ZnV3 (#65) / DFT-r2SCAN / lattice parameter a 3.100 Å / unit cell dimension b 3.992 Å / unit-cell edge length c 8.615 Å / density ρ 6.799 g/cm3 / mean NN distance 2.527 Å
PbInScBr6 (#149) / DFT-HSE06 / lattice parameter a 7.442 Å / unit-cell edge length c 7.084 Å / density ρ 4.137 g/cm3 / mean NN distance 2.783 Å
Zr5TaC2N4 (P-6m2) / DFT-r2SCAN / lattice parameter a 3.178 Å / unit-cell edge length c 16.60 Å / density ρ 8.201 g/cm3 / mean NN distance 2.267 Å
SrAsH (P21/m) / DFT-HSE06 / lattice parameter a 4.376 Å / unit cell dimension b 4.786 Å / unit-cell edge length c 6.474 Å / density ρ 4.042 g/cm3 / mean NN distance 1.942 Å / angle β between the conventional lattice vectors a and c 97.58 degrees
NbZnF6 (#149), +2.4% biaxial strain parallel to (0001) / DFT-r2SCAN / lattice parameter a 5.077 Å / unit-cell edge length c 4.707 Å / density ρ 4.303 g/cm3 / mean NN distance 1.994 Å / shortest Nb nearest-neighbour distance 1.988 Å / maximum first-shell Nb–neighbour separation r_max 1.988 Å
SnFeRuZr (#216) / DFT-r2SCAN / lattice parameter a 6.333 Å / density ρ 9.592 g/cm3 / mean NN distance 2.742 Å / shortest Ru nearest-neighbour distance 2.742 Å / maximum first-shell Ru–neighbour separation r_max 2.742 Å
Zn2AgAu2Sr (#164) / DFT-r2SCAN / lattice parameter a 4.477 Å / unit-cell edge length c 7.154 Å / density ρ 9.632 g/cm3 / mean NN distance 2.762 Å
CrSe2 (chromium diselenide) (#164) / r2SCAN+rVV10 / lattice parameter a 3.521 Å / unit-cell edge length c 5.655 Å / density ρ 5.743 g/cm3 / mean NN distance 2.486 Å / Cr–neighbour distance averaged over the 6 closest atoms 2.486 Å [experiment: a = 3.399, c = 5.915 Å (octahedral coordination)]
Al7Ti (#10) / DFT-r2SCAN / lattice parameter a 4.914 Å / unit cell dimension b 2.868 Å / unit-cell edge length c 9.200 Å / density ρ 3.069 g/cm3 / mean NN distance 2.768 Å / angle β between the conventional lattice vectors a and c 98.93 degrees
SnSi5C6 (#156), -0.8% biaxial strain parallel to (0001) / DFT-r2SCAN / lattice parameter a 3.134 Å / unit-cell edge length c 15.62 Å / density ρ 4.141 g/cm3 / mean NN distance 1.893 Å / shortest Sn nearest-neighbour distance 2.041 Å / maximum first-shell Sn–neighbour separation r_max 2.197 Å
BaMgAg2V2O8 (P-3) / DFT-HSE06 / lattice parameter a 5.519 Å / unit-cell edge length c 7.264 Å / density ρ 5.262 g/cm3 / mean NN distance 1.902 Å / shortest V nearest-neighbour distance 1.661 Å / maximum first-shell V–neighbour separation r_max 1.717 Å
ordered Sn0.5Ge0.5 (#187) / DFT-r2SCAN / lattice parameter a 4.315 Å / unit-cell edge length c 7.137 Å / density ρ 5.522 g/cm3 / mean NN distance 2.565 Å / shortest Sn nearest-neighbour distance 2.650 Å / maximum first-shell Sn–neighbour separation r_max 2.848 Å
TeS2 (tellurium disulfide) (#5), +3.6% biaxial strain parallel to (100) / r2SCAN+D3(BJ) (remark: doubtful: two programs disagree under rev-vdW-DF2) / lattice parameter a 7.484 Å / unit cell dimension b 4.335 Å
HfCuSn (P63mc) / DFT-r2SCAN / lattice parameter a 4.446 Å / unit-cell edge length c 6.433 Å / density ρ 10.88 g/cm3 / mean NN distance 2.681 Å [experiment: a = 4.437, c = 6.387 Å (polycrystal, powder X-ray diffraction)]
2H-ScCuO2 (P63/mmc) / DFT-r2SCAN / lattice parameter a 3.225 Å / unit-cell edge length c 11.39 Å / density ρ 4.546 g/cm3 / mean NN distance 1.902 Å / shortest Sc nearest-neighbour distance 2.123 Å / maximum first-shell Sc–neighbour separation r_max 2.123 Å [experiment: a = 3.215, c = 11.386 Å (290 K, diffraction)]
Zn3TeS2 (#24) / DFT-r2SCAN / lattice parameter a 4.001 Å / unit cell dimension b 6.723 Å / unit-cell edge length c 18.07 Å / density ρ 5.300 g/cm3 / mean NN distance 2.434 Å / shortest Zn nearest-neighbour distance 2.382 Å
CaPtH4 (Immm) / DFT-r2SCAN / lattice parameter a 3.917 Å / unit cell dimension b 4.794 Å / unit-cell edge length c 6.905 Å / density ρ 6.125 g/cm3 / mean NN distance 1.790 Å / Pt–neighbour distance averaged over the 4 closest atoms 1.633 Å
Na2AgCl3 (I4/mmm) / DFT-r2SCAN / lattice parameter a 3.947 Å / unit-cell edge length c 16.75 Å / density ρ 3.311 g/cm3 / mean NN distance 2.776 Å / Cl–neighbour distance averaged over the 6 closest atoms 2.791 Å
NbWTe4 (Cm) / r2SCAN+rVV10 / lattice parameter a 14.52 Å / unit cell dimension b 3.548 Å / unit-cell edge length c 6.520 Å / density ρ 8.336 g/cm3 / mean NN distance 2.761 Å / angle β between the conventional lattice vectors a and c 111.0 degrees
ordered In0.6Al0.4P0.4Sb0.6 (#160), -3% biaxial strain parallel to (0001) / DFT-r2SCAN / lattice parameter a 4.214 Å / unit-cell edge length c 54.05 Å / density ρ 4.947 g/cm3 / mean NN distance 2.563 Å / shortest In nearest-neighbour distance 2.557 Å / maximum first-shell In–neighbour separation r_max 2.828 Å
In2AlBAs4 (Amm2), at 1 GPa / DFT-r2SCAN / lattice parameter a 3.969 Å / unit cell dimension b 7.942 Å / unit-cell edge length c 11.52 Å / density ρ 5.188 g/cm3 / mean NN distance 2.323 Å / shortest B nearest-neighbour distance 2.141 Å
NiZr2P (#38) / DFT-r2SCAN / lattice parameter a 3.667 Å / unit cell dimension b 3.673 Å / unit-cell edge length c 9.914 Å / density ρ 6.768 g/cm3 / mean NN distance 2.502 Å
ordered Mg0.5Hg0.5SnP2 (#82), +1.6% strain applied along the [001] axis / DFT-HSE06 / lattice parameter a 5.870 Å / unit-cell edge length c 11.72 Å / density ρ 4.823 g/cm3 / mean NN distance 2.530 Å / shortest Hg nearest-neighbour distance 2.575 Å / maximum first-shell Hg–neighbour separation r_max 2.575 Å
Hf3TiIr4 (Imm2), -1% biaxial strain in the (100) plane / DFT-r2SCAN / lattice parameter a 6.092 Å / unit cell dimension b 6.956 Å / unit-cell edge length c 6.241 Å / density ρ 16.98 g/cm3 / mean NN distance 2.708 Å / shortest Hf nearest-neighbour distance 2.731 Å
MoCr3W2 (#38) / DFT-r2SCAN / lattice parameter a 4.261 Å / unit cell dimension b 4.263 Å / unit-cell edge length c 9.044 Å / density ρ 12.53 g/cm3 / mean NN distance 2.581 Å
ZnHgIn2F10 (P-1) / DFT-PBEsol / lattice parameter a 5.192 Å / unit cell dimension b 5.802 Å / unit-cell edge length c 7.746 Å / density ρ 5.507 g/cm3 / mean NN distance 2.043 Å
LiAuF4 (lithium tetrafluoroaurate) (#12) / DFT-r2SCAN / lattice parameter a 7.112 Å / unit cell dimension b 6.406 Å / density ρ 5.979 g/cm3 / mean NN distance 1.928 Å / Li–neighbour distance averaged over the 6 closest atoms 2.076 Å
InGaZnO4 (indium gallium zinc oxide) (#160) / DFT-r2SCAN / lattice parameter a 3.319 Å / unit-cell edge length c 25.81 Å / density ρ 6.351 g/cm3 / mean NN distance 1.986 Å / shortest Zn nearest-neighbour distance 1.974 Å / maximum first-shell Zn–neighbour separation r_max 1.997 Å [experiment: InGaZnO4 (amorphous): density 5.9 g/cm³ (film, X-ray reflectivity)]
AlSrF6 (#225) / DFT-r2SCAN / lattice parameter a 8.411 Å / density ρ 2.552 g/cm3 / mean NN distance 1.870 Å / shortest F nearest-neighbour distance 1.792 Å / maximum first-shell F–neighbour separation r_max 1.792 Å
Fe2ErSi2 (#139), +1% biaxial strain parallel to (001) / DFT-PBEsol / lattice parameter a 3.927 Å / density ρ 7.688 g/cm3 / mean NN distance 2.407 Å / shortest Fe nearest-neighbour distance 2.248 Å / maximum first-shell Fe–neighbour separation r_max 2.248 Å [experiment: unstrained Fe2ErSi2 (ThCr2Si2 type, I4/mmm): a = 3.889, c = 9.899 Å]
Ga2GeS (I-42d), at 4 GPa / DFT-HSE06 / lattice parameter a 5.499 Å / unit-cell edge length c 11.16 Å / density ρ 4.803 g/cm3 / mean NN distance 2.388 Å / mean distance d_avg of the 4 nearest atoms from the S site 2.404 Å
Sb3Se2 (#166), -2.4% biaxial strain parallel to (0001) / DFT-r2SCAN / lattice parameter a 4.003 Å / unit-cell edge length c 30.29 Å / density ρ 6.200 g/cm3 / mean NN distance 2.849 Å / shortest Se nearest-neighbour distance 2.852 Å / maximum first-shell Se–neighbour separation r_max 3.441 Å